Calculated properties

Calculations on Na<sub>3</sub>Pb<sub>2</sub>NpS<sub>6</sub> [C2/m, No. 12] with r²SCAN yield a volume per atom of 24 Å3/atom.
Calculations on C<sub>10</sub>H<sub>14</sub>CoN<sub>8</sub>O<sub>2</sub> [P-1, No. 2] with r²SCAN+rVV10 yield a volume per atom of 10 Å3/atom. Experimentally, C10H14CoN8O2 (P-1) has a volume of 10.48 Å³/atom (150 K, diffraction).
With r²SCAN+rVV10, we obtain for Cs2SeS2 [Cmc21] a volume per atom of 34 Å3/atom.
With r²SCAN+U, we obtain for MnSc<sub>2</sub>UO<sub>8</sub> [Cmmm, No. 65] a volume per atom of 12 Å3/atom.
Calculations on Sr<sub>4</sub>PtI<sub>4</sub> [C2/m, No. 12] with r²SCAN+rVV10 yield a volume per atom of 39 Å3/atom.
With r²SCAN+U, we obtain for Cu<sub>6</sub>CoO<sub>8</sub> [Fm-3m, No. 225] a volume per atom of 12 Å3/atom.
With r²SCAN, we obtain for Sr<sub>2</sub>PtInO<sub>6</sub> [Fm-3m, No. 225] a volume per atom of 13 Å3/atom.
With r²SCAN, we obtain for aurostibite (AuSb<sub>2</sub>) a volume per atom of 25 Å3/atom. Measurements on it find a volume of 24.60 Å³/atom (diffraction).
Calculations on Y<sub>2</sub>ScGaO [P4/mmm, No. 123] with r²SCAN yield a volume per atom of 19 Å3/atom.
With r²SCAN+U, we obtain for Na<sub>3</sub>LiNiRuO<sub>6</sub> [C2, No. 5] a volume per atom of 10 Å3/atom.
With r²SCAN, we obtain for Mg6Ag3Ga [P21/m] a volume per atom of 19 Å3/atom.
With r²SCAN, we obtain for Zr<sub>5</sub>Co<sub>4</sub>Ni [P4/mmm, No. 123] a volume per atom of 16 Å3/atom.
Calculations on Cs<sub>3</sub>TiCl<sub>6</sub> [C2/c, No. 15] with r²SCAN+U+rVV10 yield a volume per atom of 32 Å3/atom.
With r²SCAN+rVV10, we obtain for Cs<sub>2</sub>ZnSiTe<sub>4</sub> [Fddd, No. 70] a volume per atom of 40 Å3/atom.
With r²SCAN, we obtain for Ba2Sr2Zn3 [R-3m] a volume per atom of 36 Å3/atom.
With r²SCAN+rVV10, we obtain for Cu<sub>2</sub>ScTe<sub>3</sub> [C2/m, No. 12] a volume per atom of 25 Å3/atom.
Calculations on Ba<sub>2</sub>Pd<sub>4</sub>SnAs<sub>3</sub> [P-4m2, No. 115] with r²SCAN yield a volume per atom of 22 Å3/atom.
Calculations on LiCo<sub>2</sub>O<sub>4</sub> [P2/m, No. 10] with r²SCAN+U yield a volume per atom of 9 Å3/atom.
Calculations on CaMgMnCl<sub>6</sub> [P4<sub>2</sub>nm, No. 102] with r²SCAN+U yield a volume per atom of 24 Å3/atom.
Calculations on UP2S7 [Fddd] with r²SCAN+rVV10 yield a volume per atom of 26 Å3/atom. In the lab, UP2S7 (Fddd) shows a volume of 25.51 Å³/atom (296 K, diffraction).
With r²SCAN, we obtain for Ag<sub>7</sub>Au<sub>3</sub> [C2/m, No. 12] a volume per atom of 17 Å3/atom.
With r²SCAN, we obtain for SrCa<sub>2</sub>Au<sub>2</sub> [Cmc2<sub>1</sub>, No. 36] a volume per atom of 30 Å3/atom.
With r²SCAN, we obtain for Ba<sub>2</sub>La<sub>2</sub>Si<sub>4</sub>O<sub>13</sub> [P-1, No. 2] a volume per atom of 14 Å3/atom.
With r²SCAN, we obtain for MgAl3SiO6(BO3) [Pnma] a volume per atom of 11 Å3/atom.
Calculations on CaLaMg<sub>2</sub>Au<sub>4</sub> [R-3m, No. 166] with r²SCAN yield a volume per atom of 23 Å3/atom.
Calculations on BaAuGa<sub>2</sub>Ge [I4mm, No. 107] with r²SCAN yield a volume per atom of 23 Å3/atom.
Calculations on BaSr8 [I4/mmm] with r²SCAN yield a volume per atom of 58 Å3/atom.
With r²SCAN+rVV10, we obtain for ZnIn2Te4 [P-42m] a volume per atom of 33 Å3/atom.
Calculations on Hf<sub>6</sub>ON<sub>2</sub> [P-31m, No. 162] with r²SCAN yield a volume per atom of 15 Å3/atom.
Calculations on Cs<sub>2</sub>PuBr<sub>2</sub>Cl<sub>4</sub> [I4/mmm, No. 139] with r²SCAN+U yield a volume per atom of 36 Å3/atom.
Calculations on ScZr<sub>2</sub>Al [I-4m2, No. 119] with r²SCAN yield a volume per atom of 21 Å3/atom.
With r²SCAN, we obtain for Y<sub>4</sub>Ir<sub>2</sub>Ag [R-3m, No. 166] a volume per atom of 23 Å3/atom.